When Ge2ZrSiO6 in Pmm2, No. 25 (on the lattice of Ge2ZrTiO6) is calculated with mBJ, the electron effective mass m* is 0.49 m₀.
We ran HSE06 on TiGeSiO6 in P2, No. 3 and found that its calculated Eg is 6.00 eV.
We ran PBE+D3(BJ) on ordered Hf0.5Zr0.5SSe in Cm, No. 8 (+1.5% uniaxial strain along [001]) and found that its orientationally averaged effective hole mass (harmonic average) is 0.300 m₀, its strain energy is 1.836 meV per atom and its longitudinal stress in uniaxial tension (+) or compression (−) is 1.757 GPa.
We ran r²SCAN on Co5Ni2SiGe3 in P-6m2 (at 6 GPa) and found that its mean density of states in a window of roughly ±0.4 eV centred on EF is 0.647 states/eV per atom, its spin polarisation in the vicinity of the Fermi level is -29.80 % and its maximum spin magnetic moment on a single atom is 1.283 μ_B.
When rock-salt YAs in Fm-3m (at 4.5 GPa) is calculated with PBE (remark: without LO-TO splitting), the top zone-centre optical mode is 198 cm⁻¹.
We ran PBEsol on ordered AcZn0.5Hg0.5 in Fm-3m, No. 225 and found that its volume is 29.9 Å³/atom.
We ran r²SCAN on Al7P3As2Sb2 in R3m (-3% biaxial strain in the (0001) plane) and found that its lattice parameter a is 3.927 angstrom, its c lattice constant is 70.78 angstrom, its density is 3.558 g/cm³, its nearest-neighbor distance averaged over all atoms is 2.412 angstrom, its min. P–1NN distance is 2.361 angstrom and its d_max from P to its first coordination shell is 2.392 angstrom.
We ran PBEsol on honeycomb IrNa2O3 and found that its lattice parameter a is 5.465 angstrom, its unit cell dimension b is 9.436 angstrom, its c lattice constant is 5.557 angstrom, its density is 7.039 g/cm³, its nearest-neighbor distance averaged over all atoms is 2.113 angstrom and its conventional unit cell angle β is 109.5 °. As measured, it has a = 5.43, b = 9.4, c = 5.61 Å (single crystal, single-crystal XRD, on the paper's own axes).
We ran WC on Cd2SeTe in P-4m2 and found that its enthalpy of formation is -0.46 eV atom⁻¹.
When WSi2 in P6422 (on the lattice of CrSi2) is calculated with HSE06, the calculated Eg is 0.42 eV. Measurements on WSi2 (hexagonal, P6222) find a band gap of 0.4 eV (film, from temperature dependence of resistivity, resistivity versus temperature).
When LaTi2AlO6 in Pmn21 is calculated with PBEsol, the volume is 11.0 Å³/atom.
We ran PBEsol on Nb3ZrSi4 in Pmmm, No. 47 and found that its density is 6.292 g/cm³, its nearest-neighbor distance averaged over all atoms is 2.606 angstrom, its lattice parameter a is 3.613 angstrom, its unit cell dimension b is 4.648 angstrom, its c lattice constant is 7.579 angstrom and its mean Nb-site bond distance (CN = 10) is 2.819 angstrom.
When MnCrB8 in C2/m, No. 12 is calculated with PBE, the min. B–1NN distance is 1.717 angstrom and the d_max from B to its first coordination shell is 2.206 angstrom.
When Hg3Mn in P4/mmm, No. 123 is calculated with PET-OMat-S (machine-learned potential), the elastic constant C11 is 51.41 GPa, the elastic constant C12 is 54.12 GPa, the elastic constant C13 is 54.18 GPa, the elastic constant C33 is 51.44 GPa, the elastic constant C44 is 12.77 GPa and the highest phonon frequency at q = 0 for the cell used in the calculation is 95.08 cm⁻¹.
We ran PBEsol on NbZrO4 in P4/mmm, No. 123 and found that its mean density of states in a window of roughly ±0.2 eV centred on EF is 0.717 states/eV per atom.
When NiO in Cmcm, No. 63 is calculated with PBEsol, the density is 7.019 g/cm³, the nearest-neighbor distance averaged over all atoms is 2.063 angstrom, the lattice parameter a is 2.836 angstrom, the unit cell dimension b is 4.988 angstrom, the c lattice constant is 4.998 angstrom and the mean Ni-site bond distance (CN = 4) is 2.068 angstrom. In experiments on NiO (bunsenite, Fm-3m), the density is 6.809 g/cm³ (X-ray density).
When MgLa2O4 in I4/mmm (+0.8% uniaxial strain along [110]) is calculated with PBE, the calculated Eg is 2.53 eV.
We ran MACE-MPA-0 (machine-learned potential) on In2ZnCoLi4 in R3m, No. 160 and found that its lowest optical phonon frequency at Γ (imaginary shown as negative) is 68.31 cm⁻¹.
We ran revPBE on ordered Sc0.4In0.4Ga0.2N in R3m, No. 160 and found that its electron effective mass m* is 0.38 m₀.
When Al4Ce in I4/mmm, No. 139 is calculated with SevenNet-l3i5 (machine-learned potential) (remark: without LO-TO splitting), the top zone-centre optical mode is 401 cm⁻¹.
We ran SevenNet-l3i5+D3(BJ) (machine-learned potential) on HfTiF8 in P2 and found that its B0 is 15 GPa.
When ordered Ta0.5Nb0.5P in Imm2, No. 44 (+1% biaxial strain in the (001) plane) is calculated with PBEsol, the lattice parameter a is 3.340 angstrom, the unit cell dimension b is 3.354 angstrom, the c lattice constant is 11.19 angstrom, the density is 8.899 g/cm³, the nearest-neighbor distance averaged over all atoms is 2.519 angstrom and the min. P–1NN distance is 2.518 angstrom.
When Zr2AgInO6 in I-42m, No. 121 is calculated with MACE-MPA-0 (machine-learned potential), the lowest optical phonon frequency at Γ (imaginary shown as negative) is -173.1 cm⁻¹.
When CrF2 in P2_1/c, No. 14 (+2.4% biaxial strain in the (100) plane) is calculated with CHGNet 0.3.0+D3(BJ) (machine-learned potential), the strain energy is 1.192 meV per atom and the average in-plane stress (σxx + σyy)/2 (tensile > 0) is 0.187 GPa.
We ran optB88-vdW on BeZnS2 in P3m1 (remark: doubtful) and found that its lowest optical phonon frequency at Γ (imaginary shown as negative) is 102.5 cm⁻¹.
We ran RPBE on wurtzite GaN (+1.5% uniaxial strain along [11-20]) and found that its lowest optical phonon frequency at Γ (imaginary shown as negative) is 135.5 cm⁻¹, its orientationally averaged electronic relative permittivity εr,∞ is 6.161 and its static refractive index n(0) averaged over directions is 2.482. Experiment gives unstrained GaN (wurtzite, P63mc) an electronic permittivity of 5.35 (high-frequency) and a refractive index of 2.33 (visible range).
When AlNb4SiC2 in Pm, No. 6 (at 20 GPa) is calculated with PBEsol, the lattice parameter a is 4.641 angstrom, the unit cell dimension b is 2.998 angstrom, the c lattice constant is 7.380 angstrom, the density is 7.364 g/cm³, the nearest-neighbor distance averaged over all atoms is 2.171 angstrom and the average distance from the Nb site to its first coordination shell is 2.175 angstrom.
When ordered AlSe0.5S0.5 in P-6m2, No. 187 (+0.8% biaxial strain in the (0001) plane) is calculated with PBE+D3(BJ), the lowest optical phonon frequency at Γ (imaginary shown as negative) is 26.45 cm⁻¹.
When Ga5InP6 in R3, No. 146 is calculated with PBE, the calculated Eg is 1.31 eV.
When GaInO3 in R3c, No. 161 is calculated with PBEsol, the density is 6.981 g/cm³, the nearest-neighbor distance averaged over all atoms is 1.979 angstrom, the lattice parameter a is 5.268 angstrom, the c lattice constant is 13.81 angstrom and the mean Ga-site bond distance (CN = 6) is 2.025 angstrom.
We ran PET-OMat-S (machine-learned potential) on Pb4SSeTe2 in C2/m and found that its enthalpy of formation is -0.47 eV atom⁻¹.
We ran MACE-MPA-0 (machine-learned potential) on Sr2NbAuO6 in Fm-3m and found that its enthalpy of formation is -2.17 eV atom⁻¹.